Simulation summary

Measurements on unstrained Ti0.625Mo0.375 (alloy, bcc, Im-3m) find a band gap of 0 eV (a metal, no gap). Calculations on Mo3Ti5 (P4/mmm) (-0.75% uniaxial strain along [001]) with hybrid DFT (HSE06) yield a calculated energy band gap of 0.00 eV.

With PBEsol+DMFT, we obtain for Re3TaTi (Fmm2) (at 10 GPa) a calculated energy band gap of 0.00 eV.

With SCAN+rVV10, we obtain for Fe3Si2W (P4/mmm) (at 6 GPa) an atomic volume of 10.7 Å³/atom.

Calculations on CSi5 (Fmmm) with SG4 yield an electronic density of states near the Fermi level (within about 0.4 eV) of 0.148 states/eV per atom.

With DFT (PBEsol), we obtain for ordered Hf0.5ZrTi0.5N (Amm2) an atomic volume of 14.6 Å³/atom.

With PET-OMat-S (machine-learned potential), we obtain for CoGa2O6 (Pnnm) a compression modulus of 111 GPa.

With rigid-ion Morse (force field), we obtain for rock salt calcium oxide (+2.4% uniaxial strain along [110]) an E_strain of 3.332 meV atom⁻¹ and a uniaxial stress σ (positive in tension) of 3.276 GPa.

Calculations on GdScCu4 (Pnnm) with HSE12s yield an electronic density of states near the Fermi level (within about 0.4 eV) of 0.533 states/eV per atom, a DOS spin polarization near E_F of 5.38 % and a maximum local spin moment of 7.207 Bohr magnetons.

In experiments on Pd3V (I4/mmm), the longitudinal speed of sound is 5.137 km/s (polycrystal, ultrasonic) and the transverse speed of sound is 2.664 km/s (polycrystal, ultrasonic). Calculations on Pd3V (P63/mmc) with rVV10 yield a m_L (most magnetic element) of 0.002 Bohr magnetons, a ν_VRH of 0.344, a longitudinal sound speed in the polycrystalline material of 5.063 km s⁻¹, an aggregate shear-wave velocity V_S of 2.469 km s⁻¹ and a Θ_D (elastic) of 334.4 K.

Calculations on NiPd2Si4 (C2/m) with DFT (r2SCAN) yield a shortest bond length from Si to its first coordination sphere of 2.328 angstrom and a maximum first-shell bond length around silicon of 2.512 angstrom.

With hybrid DFT (HSE06), we obtain for Al5Mo (R32) a calculated energy band gap of 0.00 eV.

Calculations on BiCa2CdP (Cmc21) (-1.5% uniaxial strain along [100]) with SevenNet-l3i5 (machine-learned potential) (remark: doubtful: it relaxed to a cell whose proportions differ from the given one's by over 8%) yield an E_strain of 0.834 meV atom⁻¹ and a uniaxial stress σ (positive in tension) of -0.648 GPa.